Crystal & Space group & System & Method & Remark & Result & measured \\
\hline
AlBN2 (11-20) & P3m1, trigonal & 5.7-Å-thick slab & PW91 & - & electron affinity (EA) 2.75 eV & - \\
HfZrTi2O8 & I-4m2 & - & MACE-MPA-0+D3(BJ) (machine-learned potential) & - & E_form -3.35 eV/atom & - \\
ordered Al0.25In0.75P0.5As0.5 & Fmm2, orthorhombic & - & DFT (PBEsol) & - & average distance between Al and its 4 nearest neighbours 2.422 Å & - \\
MoRuAl4 & Cmmm, orthorhombic & - & DFT (PBE) & - & average volume per atom 14.8 Å^3/atom & - \\
VPt3 & Pm-3m & - & LDA (VWN) & doubtful & Fermi velocity averaged over the Fermi surface 2.376 10⁵ m/s & - \\
ThOSe (100) & P4/nmm, tetragonal & 10.0-Å-thick slab & DFT (PBEsol) & - & electron affinity (EA) 2.95 eV & - \\
Ti3VAl2C2 & P3m1, trigonal & nitrogen-on-carbon substitution (next to 3 Ti and 3 V), doped with 25% nitrogen & r2SCAN meta-GGA & - & unit-cell edge length a 2.999 Å; cell parameter along the c axis 13.54 Å; mean dopant–neighbour distance over the 6 closest atoms 2.056 Å; lattice volume change on a per-atom basis -0.900 % & - \\
Pd3P2S8 & P-3m1, trigonal & ultrathin sheet, 1-layer-thick film & PBE0@PBE & - & electron affinity (EA) 4.04 eV & - \\
HfZrN & Pmn2_1, orthorhombic & - & DFT (PBE) & - & unit-cell edge length a 3.276 Å; length of lattice vector b 5.475 Å; cell parameter along the c axis 5.308 Å; ρ 9.899 g/cm3; avg. NN distance rNN 2.254 Å; shortest interatomic distance d_min 2.241 Å & - \\
TiPdSi2 & P21/m & - & r2SCAN meta-GGA & - & average volume per atom 15.0 Å^3/atom & - \\
anatase (TiO2) & - & - & SevenNet-l3i5+D3(BJ) (machine-learned potential) & - & average volume per atom 11.5 Å^3/atom & volume 11.35 Å³/atom (298 K, diffraction) \\
Si3Ge2Sn & Cm, monoclinic & - & r2SCAN meta-GGA & doubtful: the gap is so narrow that the bands may be inverted & conduction-band effective mass 0.24 m_e & - \\
beta-Ga2O3 & C2/m & (100) surface, 18.2 Å film & PW91 & doubtful: it includes the strain energy of another functional's geometry & E_surf 0.56 J/m^2 & - \\
Te5Se (100) & C2, monoclinic & 17.5-Å-thick slab & DFT (PBE) & - & avg. NN distance rNN 2.757 Å; slab thickness d between the centres of the outermost atoms 16.32 Å; shortest interatomic distance d_min 2.628 Å & - \\
vacancy-ordered double perovskite Rb2SnBr6 & - & - & DFT (PBEsol) & - & unit-cell edge length a 10.63 Å; ρ 4.256 g/cm3; avg. NN distance rNN 2.870 Å; average distance from Br to the nearest atom 2.617 Å & a = 10.577 Å (single crystal, 101 K, single-crystal X-ray diffraction) \\
Sr2CuO3 & Immm, orthorhombic & - & PET-OMat-S (machine-learned potential) & - & average volume per atom 14.9 Å^3/atom & volume 14.54 Å³/atom (diffraction) \\